crystal	symmetry	case	functional	remark	result	measured
monoclinic titanium disulfide	P2₁/c	-	PBE	-	formation energy from the elements -1.16 eV/atom	TiS2 (A (low-temperature solid), P-3m1): formation enthalpy = -407.1 kJ/mol, or -1.4064 eV/atom (298 K)
hexagonal ScNb₃O₆	P6₃/mcm	-	r²SCAN	-	calculated density 5.87 g/cc; E_hull (compound itself excluded from the hull) -47 meV per atom; cohesive energy 6.99 eV/atom	-
monoclinic potassium hexaiodorhenate	P2₁/c	-	r2SCAN+rVV10	-	total magnetic moment per atom 0.00 Bohr magnetons per atom	-
orthorhombic Hg₂IBr₃	Pmc2₁	-	r2SCAN+rVV10	-	modulus of rigidity (G) 6 GPa; tensile modulus 15 GPa	-
hexagonal LuMgAu	P6̄2m	-	r²SCAN	-	total magnetic moment per atom 0.00 Bohr magnetons per atom	-
tetragonal RaOs₂O₆	P4₁2₁2	-	r²SCAN	-	total magnetic moment per atom 0.00 Bohr magnetons per atom	-
manganotantalite (manganese tantalate)	-	-	r2SCAN+U	-	V/N 11.8 Å^3/atom	volume = 11.71 Å³/atom (diffraction)
cubic CaMn₄Au₃O₁₂	Im3̄	-	r2SCAN+U	-	V/N 10.7 Å^3/atom	-
Hf2W3Fe	P63/mmc	-	r²SCAN	-	largest atom-resolved magnetic moment 2.41 μB; μ0M 0.00 T; unsigned degree of spin polarisation at EF 0.0 %; FM stabilisation energy against the most favourable competing order -29.8 meV per magnetic atom	-
rhombohedral CePrAl₂O₆	R32	-	PBE	-	V/N 11.0 Å^3/atom	-
orthorhombic hafnium pentatelluride	Cmcm	-	r2SCAN+rVV10	-	calculated density 6.72 g/cc; E_hull (compound itself excluded from the hull) -13 meV per atom; cohesive energy 3.70 eV/atom; electronic density of states at the Fermi level N(EF) 0.03 per eV per atom	density = 6.806 g/cm³ (298 K, pycnometry)
Li2SrBeF6	P1	-	HSE06	-	V/N 12.1 Å^3/atom	-
hexagonal CsCoFeO₄	P6₃	-	r2SCAN+U	-	calculated minimum direct band gap 1.74 eV	-
KFeO2	I-42d	-	r2SCAN+rVV10	-	calculated density 3.45 g/cc; cohesive energy 4.71 eV/atom	-
NiPd	P4/nmm	-	PBEsol+DMFT at 600 K with a fixed double counting, paramagnetic	-	paramagnetic DMFT band gap 0.0 eV; m*/m_DFT from DMFT 2.1; γ per formula unit (DMFT) 28.4 mJ/(mol K²); largest instantaneous local magnetic moment along one axis from DMFT 1.07 μB; largest PM-state long-lived site magnetic moment along one axis calculated with DMFT 0.5 μB	-
TlCdIBr2	I4/mcm	-	r2SCAN+rVV10	-	total magnetic moment per atom 0.00 Bohr magnetons per atom	-
cubic magnesium stannide	-	-	HSE06	-	calculated E_gap 0.21 eV	band gap = 0.21 eV (antifluorite, 298 K)
orthorhombic Mn₂O₃F	Cmcm	-	r2SCAN+rVV10	-	V/N 9.7 Å^3/atom	-
tetragonal MgCuGe	P4/nmm	-	r²SCAN	-	B0 84 GPa	-
monoclinic Li₄AuCl₅	C2/m	-	r2SCANh	-	calculated E_gap 3.59 eV	-
tetragonal Sr₄PtBi₂	I4̄2d	-	PBE	-	V/N 35.3 Å^3/atom	-
Al2SiO5	Cc	-	r2SCAN0	-	V/N 9.0 Å^3/atom	Al2SiO5 (P-1): volume = 9.17 Å³/atom (298 K, diffraction)
trigonal LiMnTiBr₆	P312	-	r2SCAN+U+rVV10	-	calculated density 4.15 g/cc; E_hull (compound itself excluded from the hull) -3 meV per atom	-
Mn2NiAs	Cmcm	-	r²SCAN	-	calculated density 7.03 g/cc; cohesive energy 3.84 eV/atom; electronic density of states at the Fermi level N(EF) 0.23 per eV per atom	-
monoclinic NaBPO₄F	P2₁	-	r²SCAN	-	V/N 13.5 Å^3/atom	-
rhombohedral aluminum hydroxide	R3c	-	r2SCAN+U+rVV10	-	total magnetic moment per atom 0.00 Bohr magnetons per atom	-
rhombohedral K₂LiAlH₆	R3̄m	-	G0W0 with the Bethe-Salpeter equation (from r2SCAN)	estimated for the indirect exciton, with the direct one at 5.08 eV	calculated G0W0+BSE optical gap 4.75 eV	-
RbVF3	Pm-3m	element: V	a learned potential, harmonic, on a structure that the potential relaxed and DFT didn't	-	minimum optical mode frequency at Γ from a machine-learning force field (MLFF, imaginary modes negative) 121 1/cm; MLIP highest zone-center phonon frequency without the non-analytical correction 464 1/cm; lowest cell-doubling zone-boundary phonon frequency (MLIP, imaginary modes shown as negative) 84 1/cm; wavenumber of the largest imaginary mode from a machine-learned force field (written as negative, 0 if absent) 0 1/cm; highest phonon frequency from a machine-learned interatomic potential 523 1/cm; mean phonon frequency ⟨ω⟩ (MLIP) 234 1/cm	-
PaTiSe4	P2/m	-	r2SCAN+rVV10	-	calculated density 6.20 g/cc; E_hull (compound itself excluded from the hull) 68 meV per atom; cohesive energy 5.17 eV/atom	-
TlSe-type thallium indium diselenide	-	-	HSE06	-	calculated E_gap 1.13 eV	band gap = 1.2 eV (indirect)
cubic Li₃Rh₃In₂	Pn3̄m	-	r²SCAN	-	V/N 14.9 Å^3/atom	-
cubic NaCu₃O₄	Pm3̄n	-	PBE	-	calculated density 5.60 g/cc; E_hull (compound itself excluded from the hull) 26 meV per atom; cohesive energy 3.77 eV/atom; electronic density of states at the Fermi level N(EF) 0.46 per eV per atom	-